First-principles data

| crystal | symmetry | case | functional | remark | result | lab value |
|---|---|---|---|---|---|---|
| PtS2 | Fd-3m | - | DFT (PBEsol) | doubtful | mean lattice thermal conductivity at 300 K 43.59 W/(m K); mean lattice thermal conductivity at 300 K with a single isotope of each element 44.49 W/(m K) | PtS2 (P-3m1): thermal conductivity 85.6 W/(m K) (film, 4 nm, in the basal plane, 295 K, optothermal Raman) |
| ordered Hg0.8Mg0.2S | R3m | - | DFT (r2SCAN) | doubtful | mean lattice thermal conductivity at 300 K 1.248 W/(m K); lattice thermal conductivity along the c axis at 300 K 0.531 W/(m K); mean lattice thermal conductivity at 300 K with a single isotope of each element 1.265 W/(m K) | - |
| SnGe2 | P-3m1 | - | DFT (r2SCAN) | doubtful: two programs disagree under PBEsol; metallic, and in good metals electrons carry most of the heat; the lattice part leaves out scattering by electrons, so may be too high | mean lattice thermal conductivity at 300 K 23.24 W/(m K); lattice thermal conductivity across the c axis at 300 K 24.29 W/(m K); lattice thermal conductivity along the c axis at 300 K 21.13 W/(m K); mean lattice thermal conductivity at 300 K with a single isotope of each element 25.33 W/(m K) | - |
| InCuSSe | I2_12_12_1 | - | PET-MAD-S 1.6 (machine-learned potential) | - | mean lattice thermal conductivity at 300 K 5.220 W/(m K); mean lattice thermal conductivity at 300 K with a single isotope of each element 5.248 W/(m K) | - |
| CdCN2 | R-3m | (11-20) biaxial strain, ε = +3% | DFT (r2SCAN) | doubtful: two programs disagree under PBEsol | mean lattice thermal conductivity at 300 K 4.649 W/(m K); lattice thermal conductivity across the c axis at 300 K 3.673 W/(m K); lattice thermal conductivity along the c axis at 300 K 6.601 W/(m K); mean lattice thermal conductivity at 300 K with a single isotope of each element 4.678 W/(m K) | - |
| Pb2MgSe3 | P-3m1 | (0001) biaxial strain, ε = -1.2% | PET-OMat-S (machine-learned potential) | - | mean lattice thermal conductivity at 300 K 0.943 W/(m K); lattice thermal conductivity across the c axis at 300 K 0.905 W/(m K); lattice thermal conductivity along the c axis at 300 K 1.020 W/(m K); mean lattice thermal conductivity at 300 K with a single isotope of each element 0.946 W/(m K) | - |
| GaO | Immm | under 4 GPa pressure | PET-OMAD-S (machine-learned potential) | - | mean lattice thermal conductivity at 300 K 14.61 W/(m K); mean lattice thermal conductivity at 300 K with a single isotope of each element 14.72 W/(m K) | - |
| AlTaO4 | C2/m | - | PET-OMAD-S (machine-learned potential) | - | mean lattice thermal conductivity at 300 K 15.40 W/(m K); mean lattice thermal conductivity at 300 K with a single isotope of each element 15.40 W/(m K) | thermal conductivity 3.9 W/(m K) (polycrystal, 94.5% dense, 298 K, laser flash with DSC heat capacity) |
| Cs2NaIrO6 | Fm-3m | - | DFT (r2SCAN) | - | mean lattice thermal conductivity at 300 K 2.156 W/(m K); mean lattice thermal conductivity at 300 K with a single isotope of each element 2.160 W/(m K) | - |
| AlAgO2 | P6_3/mmc | [1-100] axis strained uniaxially by +0.75% | PET-OMAD-S+D3(BJ) (machine-learned potential) | - | mean lattice thermal conductivity at 300 K 45.36 W/(m K); lattice thermal conductivity across the c axis at 300 K 49.60 W/(m K); lattice thermal conductivity along the c axis at 300 K 36.88 W/(m K); mean lattice thermal conductivity at 300 K with a single isotope of each element 45.93 W/(m K) | - |
| MgZnSe2 | P3m1 | at 4.5 GPa | PET-MAD-S 1.6 (machine-learned potential) | - | mean lattice thermal conductivity at 300 K 13.72 W/(m K); lattice thermal conductivity across the c axis at 300 K 14.27 W/(m K); lattice thermal conductivity along the c axis at 300 K 12.62 W/(m K); mean lattice thermal conductivity at 300 K with a single isotope of each element 14.56 W/(m K) | - |
| VInO4-V | - | - | PET-OMat-S (machine-learned potential) | - | mean lattice thermal conductivity at 300 K 5.474 W/(m K); mean lattice thermal conductivity at 300 K with a single isotope of each element 5.478 W/(m K) | - |
| CuBeP | R-3m | - | DFT (r2SCAN) | doubtful: two programs disagree under PBEsol | mean lattice thermal conductivity at 300 K 4.933 W/(m K); lattice thermal conductivity along the c axis at 300 K 4.231 W/(m K); mean lattice thermal conductivity at 300 K with a single isotope of each element 4.951 W/(m K) | - |
| zinc-blende Si0.5Ge0.5 | - | [110] axis strained uniaxially by +1.5% | PET-OMat-S (machine-learned potential) | - | mean lattice thermal conductivity at 300 K 106.0 W/(m K); mean lattice thermal conductivity at 300 K with a single isotope of each element 149.1 W/(m K) | - |
| MgCN2 | R-3m | - | PET-OMat-S (machine-learned potential) | - | mean lattice thermal conductivity at 300 K 17.03 W/(m K); lattice thermal conductivity across the c axis at 300 K 15.75 W/(m K); lattice thermal conductivity along the c axis at 300 K 19.60 W/(m K); mean lattice thermal conductivity at 300 K with a single isotope of each element 17.52 W/(m K) | - |
| antiperovskite Mg3NBi | - | under 20 GPa pressure | PET-OMat-S+D3(BJ) (machine-learned potential) | - | mean lattice thermal conductivity at 300 K 15.05 W/(m K); mean lattice thermal conductivity at 300 K with a single isotope of each element 15.90 W/(m K) | - |
| Hf3SnO8 | Immm | - | PET-OMat-S (machine-learned potential) | - | mean lattice thermal conductivity at 300 K 16.80 W/(m K); mean lattice thermal conductivity at 300 K with a single isotope of each element 16.96 W/(m K) | - |
| Mg3N2 | R-3c | at 8 GPa | PET-OMat-S (machine-learned potential) | - | mean lattice thermal conductivity at 300 K 14.44 W/(m K); lattice thermal conductivity across the c axis at 300 K 13.66 W/(m K); lattice thermal conductivity along the c axis at 300 K 15.98 W/(m K); mean lattice thermal conductivity at 300 K with a single isotope of each element 14.96 W/(m K) | - |
| monoclinic WZnO4 | - | - | DFT (PBEsol) | doubtful: two programs disagree under PBEsol | mean lattice thermal conductivity at 300 K 4.182 W/(m K); mean lattice thermal conductivity at 300 K with a single isotope of each element 4.204 W/(m K) | thermal conductivity 4.54 W/(m K) (along c, 300 K, steady-state longitudinal heat flow) |
| ZB InP | - | +3.6% shear, axes [110] and [001] | PET-OMAD-S (machine-learned potential) | - | mean lattice thermal conductivity at 300 K 54.51 W/(m K); mean lattice thermal conductivity at 300 K with a single isotope of each element 54.99 W/(m K) | unstrained InP (zincblende, F-43m): thermal conductivity 70 W/(m K) (298 K) |
| Al2GaN3 | P4/nmm | (110) biaxial strain, ε = +1.2% | PET-OMat-S+D3(BJ) (machine-learned potential) | - | mean lattice thermal conductivity at 300 K 15.57 W/(m K); lattice thermal conductivity across the c axis at 300 K 17.33 W/(m K); lattice thermal conductivity along the c axis at 300 K 12.04 W/(m K); mean lattice thermal conductivity at 300 K with a single isotope of each element 15.64 W/(m K) | - |
| MgP4 | P2_1/c | - | PET-MAD-S 1.6 (machine-learned potential) | - | mean lattice thermal conductivity at 300 K 7.875 W/(m K); mean lattice thermal conductivity at 300 K with a single isotope of each element 7.948 W/(m K) | - |
| Sr2OTe | P4/nmm | - | PET-OMat-S (machine-learned potential) | - | mean lattice thermal conductivity at 300 K 2.860 W/(m K); lattice thermal conductivity across the c axis at 300 K 3.223 W/(m K); lattice thermal conductivity along the c axis at 300 K 2.135 W/(m K); mean lattice thermal conductivity at 300 K with a single isotope of each element 2.885 W/(m K) | - |
| 1T-HfS2 | - | (0001) biaxial strain, ε = +0.75% | PET-MAD-S 1.6+D3(BJ) (machine-learned potential) | - | mean lattice thermal conductivity at 300 K 11.96 W/(m K); lattice thermal conductivity across the c axis at 300 K 16.93 W/(m K); lattice thermal conductivity along the c axis at 300 K 2.007 W/(m K); mean lattice thermal conductivity at 300 K with a single isotope of each element 12.06 W/(m K) | - |
| AlGaSb2 | R3m | 2 + 2 superlattice | DFT (r2SCAN) | - | mean lattice thermal conductivity at 300 K 35.75 W/(m K); lattice thermal conductivity across the c axis at 300 K 38.88 W/(m K); lattice thermal conductivity along the c axis at 300 K 29.49 W/(m K); mean lattice thermal conductivity at 300 K with a single isotope of each element 36.50 W/(m K) | - |
| Cd3SeTe2 | P3m1 | - | PET-OMat-S (machine-learned potential) | - | mean lattice thermal conductivity at 300 K 4.062 W/(m K); lattice thermal conductivity across the c axis at 300 K 4.027 W/(m K); lattice thermal conductivity along the c axis at 300 K 4.131 W/(m K); mean lattice thermal conductivity at 300 K with a single isotope of each element 4.117 W/(m K) | - |
| Si7C | I-42m | under 5 GPa pressure | PET-OMat-S (machine-learned potential) | - | mean lattice thermal conductivity at 300 K 85.50 W/(m K); lattice thermal conductivity across the c axis at 300 K 91.00 W/(m K); lattice thermal conductivity along the c axis at 300 K 74.50 W/(m K); mean lattice thermal conductivity at 300 K with a single isotope of each element 89.68 W/(m K) | - |
| ordered Cd0.5Hg0.5S | Pmn2_1 | - | DFT (PBEsol) | doubtful: two programs disagree under PBEsol | mean lattice thermal conductivity at 300 K 1.623 W/(m K); mean lattice thermal conductivity at 300 K with a single isotope of each element 1.636 W/(m K) | - |
| spinel Ga2ZnO4 | - | - | PET-OMAD-S (machine-learned potential) | - | mean lattice thermal conductivity at 300 K 21.12 W/(m K); mean lattice thermal conductivity at 300 K with a single isotope of each element 21.48 W/(m K) | thermal conductivity 22.1 W/(m K) (single crystal, 295 K, laser flash diffusivity) |
| MgSiO3 | R3c | at 3 GPa | PET-OMat-S (machine-learned potential) | - | mean lattice thermal conductivity at 300 K 17.12 W/(m K); lattice thermal conductivity across the c axis at 300 K 17.56 W/(m K); lattice thermal conductivity along the c axis at 300 K 16.25 W/(m K); mean lattice thermal conductivity at 300 K with a single isotope of each element 17.37 W/(m K) | MgSiO3 (enstatite, Pbca) at ambient pressure: thermal conductivity 4.34 W/(m K) (293 K), thermal conductivity 4.5 W/(m K) (298 K, average of literature measurements, mostly 20-35 C) |
| TiO2 | Pmmn | - | PET-OMat-S+D3(BJ) (machine-learned potential) | - | mean lattice thermal conductivity at 300 K 12.14 W/(m K); mean lattice thermal conductivity at 300 K with a single isotope of each element 12.22 W/(m K) | TiO2 (phase not stated): thermal conductivity 3.4 W/(m K) (ceramic, commercial substrate) |
| ordered Hf0.5Zr0.5O2 | P-4m2 | 1/1 superlattice | DFT (PBEsol) | - | mean lattice thermal conductivity at 300 K 3.854 W/(m K); lattice thermal conductivity across the c axis at 300 K 4.184 W/(m K); lattice thermal conductivity along the c axis at 300 K 3.194 W/(m K); mean lattice thermal conductivity at 300 K with a single isotope of each element 3.859 W/(m K) | - |